Calculated properties

Q: What does r²SCAN+rVV10 give for TaNbO5 (Cmmm)?
A: The calculated E_g^dir is 1.757 eV.

Q: What does LDA give for Nb3TaO8 (Cmmm) (fixed Nb3VO8 cell)?
A: The density of electronic states g(E) within roughly 0.4 eV on either side of the Fermi level is 0.484 states/eV per atom.

Q: What does SCAN give for CaF2 (Pmc21) (remark: doubtful: it includes the strain energy of another functional's geometry)?
A: The relative energy vs. the Pnma polymorph is 174.4 meV per atom.

Task: estimate the PBEsol result for SnSi6C7 (R3m) (under 2 GPa).
Answer: orientationally averaged effective hole mass (harmonic average) 0.570 mₑ

Task: estimate the MACE-MPA-0 (machine-learned potential) result for ZrTi3O8 (C222).
Answer: volume per atom 12.6 Å^3/atom

Q: What does r²SCAN+D4 give for Mg2C (Fm-3m)?
A: The calculated E_g^dir is 2.027 eV.

Task: estimate the PET-MAD-S 1.6 (machine-learned potential) result for alpha-Ta2C (P-3m1) (at 10 GPa).
Answer: volume per atom 13.3 Å^3/atom
When Ta2C (P-3m1) at ambient pressure is measured, the volume is 13.77 Å³/atom (293 K, diffraction).

Task: estimate the GFN1-xTB (tight binding) result for SnGe3 (P-4m2) ((100) biaxial strain, ε = -1%).
Answer: volume per atom 25.8 Å^3/atom

Task: estimate the MACE-MPA-0 (machine-learned potential) result for MgCo4O8 (R3m).
Answer: volume per atom 10.5 Å^3/atom

Q: What does GLLB-SC give for Cd3ZnSe2Te2 (Cm) (-2% uniaxial strain along [001])?
A: The orientationally averaged effective hole mass (harmonic average) is 0.224 mₑ.

Q: What does rev-vdW-DF2 give for Mo4AlS8 (F-43m) (remark: doubtful)?
A: The density of electronic states g(E) within roughly 0.4 eV on either side of the Fermi level is 0.366 states/eV per atom and the spin polarization around the Fermi energy is -17.92 %.

Task: estimate the PBEsol result for TiN (Fm-3m) (fixed ScN cell).
Answer: density of electronic states g(E) within roughly 0.2 eV on either side of the Fermi level 0.524 states/eV per atom, Fermi velocity averaged over the Fermi surface 5.988 10⁵ m/s, Voigt–Reuss–Hill shear modulus 113.5 GPa, E_VRH 261.9 GPa, c11 238.4 GPa and c12 69.70 GPa
Measurements on unstrained TiN (Fm-3m) find a Young's modulus of 345 GPa. Measurements on unstrained TiN (cubic, Fm-3m) find a shear modulus of 192 GPa, a C11 of 631 GPa and a C12 of 165 GPa.

Q: What does PBEsol give for a sheet of WSeTe (+0.75% uniaxial strain along a shortest lattice vector) (remark: doubtful)?
A: The electron affinity (EA) is 3.89 eV.

Q: What does PBEsol give for NbAs (I41md) (on the lattice of NbP)?
A: The c44 is 86.92 GPa, the Poisson's ratio (Hill) is 0.321, the polycrystalline P-wave velocity is 6.794 km s⁻¹, the isotropic aggregate V_S is 3.490 km s⁻¹ and the Debye temperature (elastic) is 466.3 K.
In experiments on unstrained NbAs (Weyl semimetal phase, I41md), the Debye temperature is 450 K (single crystal, calorimetric, thermal relaxation calorimetry).

Task: estimate the PBE result for BaCaZr2O6 (P4/mmm) (at 4 GPa).
Answer: relative volume change -2.462 %

Task: estimate the r²SCAN result for Ti3C2Si MAX phase (+1.6% biaxial strain parallel to (0001), zero out-of-plane strain).
Answer: density of electronic states g(E) within roughly 0.4 eV on either side of the Fermi level 0.311 states/eV per atom

Task: estimate the HSE06@PBE result for GeHf2O6 (C2).
Answer: calculated VBM–CBM gap 6.03 eV

Task: estimate the PET-OMAD-S+D3(BJ) (machine-learned potential) result for BaSrZr2O6 (P4/mmm) ((001) biaxial strain, ε = +0.75%).
Answer: volume per atom 14.2 Å^3/atom

Q: What does MACE-MPA-0+D3(BJ) (machine-learned potential) give for tetragonal Ruddlesden-Popper Sr3Hf2O7 (I4/mmm) (-1.6% biaxial strain in the (001) plane)?
A: The volume per atom is 14.4 Å^3/atom.

Task: estimate the PBEsol result for Cr3MnTe4 (P2/m).
Answer: density of electronic states g(E) within roughly 0.2 eV on either side of the Fermi level 0.613 states/eV per atom, spin polarization around the Fermi energy 15.99 % and maximum local spin moment 3.736 μB

Q: What does PBEsol give for Au2Ag3Pd3In2 (Pm) (Pm order with 29% unlike pairs)?
A: The volume per atom is 17.0 Å^3/atom.

Q: What does PBE give for LuNi5 (P6/mmm) (uniaxial strain ∥ [1-100]: +2%, transverse dimensions constant)?
A: The mean nearest-neighbour (NN) spacing is 2.490 Å, the shortest Lu–neighbor distance in the first coordination shell is 2.811 Å and the maximum distance from Lu to its first-shell neighbors is 3.154 Å.

Q: What does PET-OMat-S (machine-learned potential) give for TaNbC2 (P-6m2) (at 5 GPa, started as P3m1)?
A: The enthalpy with the P-6m2 phase taken as zero is 0.000 meV per atom.

Task: estimate the PBE result for Ba2Ag2CSe (P-6m2) (remark: doubtful).
Answer: density of electronic states g(E) within roughly 0.2 eV on either side of the Fermi level 0.105 states/eV per atom

Task: estimate the PBE+D4 result for Ca2CuO2Cl2 (I4/mmm) ((001) biaxial strain, ε = -2.4%).
Answer: density of electronic states g(E) within roughly 0.2 eV on either side of the Fermi level 0.105 states/eV per atom

Q: What does PBEsol give for ScGaAl2N4 (P-42m) (shear strain of +1.5% between the [001] and [100] directions)?
A: The calculated E_g^dir is 3.316 eV.

Task: estimate the SevenNet-l3i5 (machine-learned potential) result for Rb2Hf2O5 (P4/mmm).
Answer: formation energy per atom -2.76 eV/atom

Task: estimate the PBEsol result for LiI (Fm-3m).
Answer: calculated E_g^dir 4.360 eV
As measured, LiI (Fm-3m) has an optical gap of 5.94 eV (lowest exciton peak).

Task: estimate the MS2 result for Co2BeGa (Fm-3m) (on the lattice of Co2MnGa).
Answer: magnetization M 0.00 Bohr magnetons per atom

Q: What does WC give for VMn2Sn (Fm-3m)?
A: The magnetization M is 0.24 Bohr magnetons per atom.

Q: What does r²SCAN give for Pb2CGe (P3m1)?
A: The density of electronic states g(E) within roughly 0.2 eV on either side of the Fermi level is 0.309 states/eV per atom and the Fermi velocity averaged over the Fermi surface is 3.771 10⁵ m/s.

Task: estimate the PET-OMat-S (machine-learned potential) result for Ga3As2Sb (Imm2).
Answer: volume per atom 25.8 Å^3/atom